DFT results

the erbium scandium iridium silicide ErScIr4Si4 [Pmma] was studied in DFT (PBE), where its volume equals 16.4 Å³/atom. Within r2SCAN meta-GGA, the lithium manganese sulfide LiMn3S4 [I-42m] is found to have a volume of 20.6 Å³/atom. NbBr3F2 [I-4] was studied in r²SCAN+rVV10, where its volume equals 27.6 Å³/atom. the radium zinc tungsten oxide Ra2ZnWO6 [P63mc] was studied in r2SCAN meta-GGA, where its volume equals 14.6 Å³/atom. Within r2SCAN meta-GGA, the manganese platinum indium nitride Mn6PtInN2 [Fm-3m] is found to have a volume of 13.0 Å³/atom. fergusonite PrNbO4 was studied in DFT (PBEsol), where its volume equals 13.4 Å³/atom. Within r2SCAN meta-GGA, the lanthanum platinum antimonide LaPtSb [F-43m] is found to have a volume of 26.7 Å³/atom. Within r2SCAN meta-GGA, the sodium nickel tin oxide Na2Ni2SnO6 [C2] is found to have a volume of 11.5 Å³/atom. the dysprosium palladium boride DyPd2B [P6222] was studied in DFT (PBE), where its volume equals 16.4 Å³/atom. the cerium ruthenium phosphide CeRu2P2 [I4/mmm] was studied in r2SCAN meta-GGA, where its volume equals 16.2 Å³/atom. Within r²SCAN+rVV10, Rb2K4SbP [R-3m] is found to have a volume of 34.5 Å³/atom. Experiment gives AlI3 (P21/c) a volume of 41.17 Å³/atom (diffraction). the aluminum iodide AlI3 [P21/c] was studied in r²SCAN+D4, where its volume equals 42.5 Å³/atom. CdSnSeBr2 [Pnma] was studied in r²SCAN+rVV10, where its volume equals 28.6 Å³/atom. the lithium mercury palladium oxide Li2HgPd2O4 [C2/m] was studied in DFT (PBE), where its volume equals 13.3 Å³/atom. Within r2SCAN meta-GGA, Pd2InGa [Fm-3m] is found to have a volume of 16.1 Å³/atom. Within r²SCAN+D4, H3IO2 [P1] is found to have a volume of 15.0 Å³/atom. Within HSE06 hybrid DFT, the thorium zirconium oxide ThZrO4 [C2/c] is found to have a volume of 13.5 Å³/atom. Experiment gives AgVP2Se6 (C2) a volume of 23.35 Å³/atom (diffraction). AgVP2Se6 [P1] was studied in r²SCAN+rVV10, where its volume equals 23.4 Å³/atom. B7C2N7 [Fmm2] was studied in DFT (PBE), where its volume equals 12.3 Å³/atom. Within r²SCAN+U, the nickel manganese fluoride NiMnF4 [P21/c] is found to have a volume of 11.1 Å³/atom. Within DFT (PBE), the sodium chromium oxide NaCrO2 [P63mc] is found to have a volume of 10.5 Å³/atom. Within r2SCAN meta-GGA, RhIrAl2 [P4/mmm] is found to have a volume of 13.3 Å³/atom. Within r²SCAN+rVV10, AlNbSe4I4 [P-1] is found to have a volume of 35.0 Å³/atom. Within r2SCAN meta-GGA, the Co-Ni-Zn compound Co3Ni2Zn [P4/mmm] is found to have a volume of 11.0 Å³/atom.